{"formula": "NaAuH₂O₂", "sg": "Pm, monoclinic", "xc": "PBEsol", "average distance from the Au site to its 10 nearest neighbors [angstrom]": 2.520}
{"formula": "SbInSeTe₂", "case": "free-standing 2D crystal", "xc": "PBEsol", "remark": "doubtful", "ionization potential (IP) [eV]": 4.81}
{"formula": "KLaTa₂O₆", "sg": "P4/mmm, tetragonal", "xc": "SevenNet-l3i5 (machine-learned potential)", "volume per atom [A^3/atom]": 13.4}
{"formula": "LiCuGa₂S₄", "sg": "Ama2, orthorhombic", "xc": "MS2", "remark": "doubtful: it includes the strain energy of another functional's geometry", "ΔE relative to the I4̄ configuration [meV per atom]": 59.51}
{"formula": "YLuAl₂O₆", "sg": "I4̄2m, tetragonal", "case": "at 15 GPa", "xc": "r²SCAN", "volume per atom [A^3/atom]": 9.3}
{"formula": "ZrCo₆Ge₆", "sg": "P6/mmm, hexagonal", "case": "+3% biaxial strain in the (0001) plane", "xc": "r²SCAN+rVV10", "volume per atom [A^3/atom]": 13.4, "measured": "unstrained ZrCo6Ge6 (P6/mmm): volume 13.32 Å³/atom (diffraction)"}
{"formula": "B3 ZnO", "xc": "GW (G0W0 from PBE)", "calculated band gap [eV]": 1.74, "measured": "band gap 3.27 eV (zinc blende)"}
{"formula": "MgSnN₂", "sg": "P3m1, trigonal", "xc": "PBEsol", "B_0 [GPa]": 123}
{"formula": "LaYNb₂O₈", "sg": "C2, monoclinic", "case": "+2.25% shear strain between [001] and [010]", "xc": "HSE06@PBE", "calculated minimum direct energy gap [eV]": 5.770}
{"formula": "ordered Sn₀.₅Ge₀.₅", "sg": "Fm3̄m, cubic", "xc": "LDA", "remark": "without LO-TO splitting", "highest phonon wavenumber at q = 0 (without LO–TO splitting) [cm⁻¹]": 140}
{"formula": "NbMo2CrN4", "sg": "P-3m1", "xc": "LDA", "density ρ [g/cc]": 8.657, "average nearest-neighbor distance [angstrom]": 2.105, "a-axis lattice constant [angstrom]": 2.816, "c-axis length [angstrom]": 10.97, "average distance from the Nb site to its 6 nearest neighbors [angstrom]": 2.229}
{"formula": "PdAs₂", "sg": "C2/c, monoclinic", "xc": "GW (G0W0 from PBE)", "calculated band gap [eV]": 0.70}
{"formula": "ordered Cd₀.₅Zn₀.₅S", "sg": "P6₃mc, hexagonal", "case": "+2% biaxial strain in the (10-10) plane, other dimensions held", "xc": "PBEsol", "lowest optical phonon frequency at Γ (imaginary shown as negative) [cm⁻¹]": 39.18}
{"formula": "rock-salt YSe", "case": "-2% biaxial strain in the (001) plane", "xc": "MACE-MPA-0 (machine-learned potential)", "volume per atom [A^3/atom]": 23.3, "measured": "unstrained YSe (Fm-3m): volume 23.19 Å³/atom (diffraction)"}
{"formula": "wurtzite InSb", "sg": "P63mc", "xc": "PBE", "volume per atom [A^3/atom]": 36.4, "measured": "InSb (F-43m): volume 34.12 Å³/atom (diffraction)"}
{"formula": "PtPd₂NiSi₄", "sg": "Pm, monoclinic", "case": "-1% biaxial strain in the (001) plane", "xc": "r²SCAN", "DOS near E_F (about ±0.2 eV) [states/eV per atom]": 0.269}
{"formula": "ordered Ta₀.₅Nb₀.₅C", "sg": "P6̄, hexagonal", "case": "+2.4% biaxial strain in the (0001) plane", "xc": "PBEsol", "volume per atom [A^3/atom]": 12.3}
{"formula": "19H-SiC", "sg": "P3m1, trigonal", "case": "+2.4% biaxial strain in the (0001) plane", "xc": "HSE06@PBE", "calculated minimum direct energy gap [eV]": 4.075, "measured": "unstrained SiC (3C, F-43m): smallest direct gap 6.0 eV (298 K)"}
{"formula": "CaF2-type NiSi₂", "xc": "PBE", "remark": "without LO-TO splitting", "highest phonon wavenumber at q = 0 (without LO–TO splitting) [cm⁻¹]": 312}
{"formula": "FeCoB₂", "sg": "I4̄m2, tetragonal", "xc": "r²SCAN", "remark": "doubtful: it includes the strain energy of another functional's geometry", "heat of formation [eV/atom]": -0.27}
{"formula": "RbFeRhF₆", "sg": "Imma, orthorhombic", "xc": "PBE+U", "heat of formation [eV/atom]": -2.44}
{"formula": "Al₅ZnO₈", "sg": "F4̄3m, cubic", "xc": "MACE-MPA-0 (machine-learned potential)", "B_0 [GPa]": 206}
{"formula": "ScYAl₂O₆", "sg": "R32, rhombohedral", "xc": "PBE", "average electron effective mass [m_e]": 3.15}
{"formula": "ScGaAl₂N₄", "sg": "Pm, monoclinic", "xc": "PBE", "lowest optical phonon frequency at Γ (imaginary shown as negative) [cm⁻¹]": 147.1, "ε_∞ (isotropic average)": 5.549, "isotropically averaged refractive index n(λ → ∞)": 2.356}
{"formula": "calcite-type AlBO3", "sg": "R-3c", "case": "-3% biaxial strain in the (0001) plane", "xc": "PBEsol", "E_strained − E_unstrained [meV per atom]": 29.32, "avg. in-plane stress (+ = tension) [GPa]": -20.04}
{"formula": "MoSe₂", "case": "free-standing 2D crystal", "xc": "LDA", "calculated band gap [eV]": 1.62}
{"formula": "Fe₂PtPdNi₄", "sg": "Pmmm, orthorhombic", "xc": "PET-OMat-S (machine-learned potential)", "volume per atom [A^3/atom]": 12.4}
{"formula": "double perovskite Ba₂CaIrO₆", "xc": "PBEsol", "heat of formation [eV/atom]": -2.21}
{"formula": "ordered Si₀.₅Ge₀.₁₂₅Sn₀.₃₇₅", "sg": "R3m, rhombohedral", "xc": "PBEsol", "heat of formation [eV/atom]": 0.16}
{"formula": "alpha-BiFeO₃", "case": "-4.5% biaxial strain in the (0001) plane, other dimensions held", "xc": "PBE", "remark": "not the ground state", "DOS near E_F (about ±0.2 eV) [states/eV per atom]": 0.586, "DOS spin polarization near E_F [%]": -64.09, "highest spin moment of any atom [Bohr magnetons]": 2.726, "avg. in-plane stress (+ = tension) [GPa]": -13.85, "measured": "BiFeO3 (R3c): ordered moment 3.9 μB (for Fe, give or take 0.2, including the spin that spreads onto neighbouring oxygen, at 5 K, by inelastic neutron scattering, on a single crystal)"}
{"formula": "alpha-quartz SiO₂", "xc": "PW91", "volume per atom [A^3/atom]": 12.8, "measured": "volume 12.58 Å³/atom (298 K, diffraction)"}
{"formula": "hexagonal ZnTe", "sg": "P6₃mc, hexagonal", "xc": "PBE+D3(BJ)", "lowest optical phonon frequency at Γ (imaginary shown as negative) [cm⁻¹]": 36.61}